DFT results

1. SrRuPb2O6 [P21/c]: DFT (r2SCAN) formation energy -1.6 eV atom⁻¹
2. Rh5Al [P4/mmm, no. 123], (101) surface, film thickness 10.6 Å: hybrid DFT (HSE06) theoretical electronic band gap 0.0 eV
3. SrCuCo2F8 [Cmmm, no. 65], (010) surface, film thickness 10.8 Å: DFT (r2SCAN) nearest-neighbor distance averaged over all atoms 2.033 Å, slab thickness d between the centres of the outermost atoms 9.740 Å, shortest interatomic distance 1.955 Å
4. paratellurite (tellurium dioxide): DFT (r2SCAN) V/N 15 Å³/atom [measured: volume = 14.70 Å³/atom (diffraction)]
5. Cs2Hg3Se4 [C2/m, no. 12]: hybrid DFT (HSE06) theoretical largest energy gap near the Fermi level 2.165 eV, theoretical HOMO-LUMO gap 2.165 eV [measured: Cs2Hg3Se4 (Ibam): band gap = 2.6 eV]
6. Ag3Sn [I4/mmm], Zn substituting for Ag (site 1 of 2), 1 in 24: DFT (r2SCAN) a-axis length 4.252 Å, unit-cell parameter c 8.329 Å, mean dopant-site bond length (CN = 12) 2.962 Å, volume change per atom -0.301 %
7. InGaAl3Sb5 [Imm2, no. 44], (010) surface, film thickness 4.4 Å: hybrid DFT (HSE06) theoretical Eg^dir 1.631 eV
8. gallium(II) bromide, slab model of the (001) surface, thickness ≈ 10 Å, Cl substituted for the outermost Br: HSEsol theoretical Eg^dir 4.116 eV
9. Mg2ZrRh [P4mm, no. 99]: DFT (r2SCAN) a-axis length 3.250 Å, unit-cell parameter c 7.373 Å
10. PtAu8Ag6 [R-3]: DFT-PBEsol formation energy 0.0 eV atom⁻¹
11. DyTlSe2 [R-3m, no. 166]: HISS maximum site-projected spin moment 4.816 Bohr magnetons
12. ScNi2Al [Fm-3m], (110) surface, 8.5 Å film: DFT-PBEsol work function φ 3.9 eV
13. iron monosilicide [Pm-3m, no. 221], Co_Fe center, 1 of 16 replaced: r²SCAN+rVV10 ΔE_sub 0.1 eV
14. RhPt3Sb8 [R-3, no. 148]: DFT-PBEsol formation energy -0.5 eV atom⁻¹
15. hafnium germanate [I41/amd, no. 141]: OFR2 electron band mass 0.45 m0
16. Hf3NbC2Si2 [P3m1], neutral Hf-on-Nb antisite, 32-atom cell: rSCAN electronic DOS in a window of about ±0.4 eV centered on the Fermi energy 0.372 states/eV per atom
17. lead squarate [I41/amd, no. 141], O_i (q = 0) center, 36 atoms/cell: mBEEF total magnetic moment per cell 2 Bohr magnetons, maximum site-projected spin moment 1.442 Bohr magnetons
18. D019 Fe3Sn [P63/mmc], Pt substituting for Sn, 1 in 6: hybrid DFT (HSE06) electronic DOS in a window of about ±0.4 eV centered on the Fermi energy 0.335 states/eV per atom, spin polarisation near the Fermi level -29.46 %, maximum site-projected spin moment 3.227 Bohr magnetons
19. Y2TeSe [P63/mmc, no. 194], (11-20) surface, film thickness 10.2 Å: hybrid DFT (HSE06) (remark: doubtful: it includes the strain energy of another functional's geometry) specific surface energy 0.9 J/m^2
20. α-cesium perrhenate, (001) surface, film thickness 11.0 Å: DFT (r2SCAN) theoretical electronic band gap 4.5 eV
21. Rb2PdF3Cl [Amm2, no. 38]: hybrid DFT (HSE06) theoretical electronic band gap 3.7 eV
22. V4C2Si [Cmcm, no. 63], v_V (q = 0) center (3-fold site), 42-atom simulation cell, with respect to the elemental phases: r²SCAN+D3(BJ) (remark: doubtful: it includes the strain energy of another functional's geometry) defect formation energy 3.6 eV
23. SnGe2Si3N8 [Imm2], neutral N vacancy (next to 1 Ge and 3 Si), 28-atom cell, from the pure elements: N12 (remark: doubtful: it includes the strain energy of another functional's geometry) defect formation energy 3.8 eV
24. La2PbI2 [P-3m1, no. 164], 2D form, 3-layer stack: optB86b-vdW energy of cleavage 0.2 J/m^2
25. Ti2TaSn [P4/mmm]: DFT (r2SCAN) V/N 18 Å³/atom
26. ScTeSe4 [C2/m, no. 12], 2D form, 1-layer: HSE12s+SOC work function φ 6.2 eV
27. PbSbO2I, slab model of the (110) surface, about 11 Å thick, orientation given in the ordered crystal's axes, with chlorine in place of the outermost iodine: HISS E_vac − E_VBM 6.6 eV
28. WMoIr3Co3 [P-6m2, no. 187], V_Co (q = 0) center, 24-atom simulation cell, with respect to the elemental phases: PET-OMat-S (machine-learned potential) defect formation energy 2.0 eV
29. NbW2MoS8 [Pmm2, no. 25], Nb_i (q = 0) center, 24-atom simulation cell, with respect to the elemental phases: DFT (LDA) (remark: doubtful: it includes the strain energy of another functional's geometry) defect formation energy -0.5 eV
30. Pt2S3Te [Pm, no. 6]: r²SCAN+D3(BJ) V/N 20 Å³/atom
31. Sr2CuCrO3S [P4/nmm, no. 129]: hybrid DFT (HSE06) theoretical largest energy gap near the Fermi level 2.563 eV, theoretical HOMO-LUMO gap 2.563 eV, maximum site-projected spin moment 2.486 Bohr magnetons
32. MnBeSe2 [P-4m2, no. 115]: DFT (r2SCAN) V/N 21 Å³/atom